{"compound": "CdCl2-type NiI2", "space_group": "R-3m", "method": "r2SCAN+rVV10", "me* [m₀]": 1.70}
{"compound": "monoclinic Zr2PNI2", "space_group": "P2_1/m", "method": "r2SCAN+D4", "me* [m₀]": 0.47}
{"compound": "monoclinic ZnCdNa2P2", "space_group": "P2_1/m", "method": "r2SCAN meta-GGA", "me* [m₀]": 0.12}
{"compound": "orthorhombic Hg3Cs2Se4", "space_group": "C222", "method": "r2SCAN+rVV10", "me* [m₀]": 0.18}
{"compound": "tetragonal Mn2K2SbP", "space_group": "P4mm", "method": "r2SCAN meta-GGA", "me* [m₀]": 0.99}
{"compound": "monoclinic Cu4SBr2", "space_group": "P2_1", "method": "r2SCAN+D4", "me* [m₀]": 0.28}
{"compound": "orthorhombic caesium tin iodide", "space_group": "Pmmm", "method": "r2SCAN meta-GGA", "me* [m₀]": 0.18}
{"compound": "α-Ga2O3", "space_group": "R-3c", "method": "r2SCAN meta-GGA", "me* [m₀]": 0.26, "measured": "Ga2O3 (alpha (corundum, rhombohedral), R-3c): electron mass = 0.316 m_e (film, along c, infrared ellipsometry)"}